cubic silver sulfide (Fm-3m), under 4 GPa pressure by DFT-PBEsol -> cell volume per atom 18.1 Å3/atom; vs observed: Ag2S (P21/c) at ambient pressure: volume 18.93 Å³/atom (diffraction)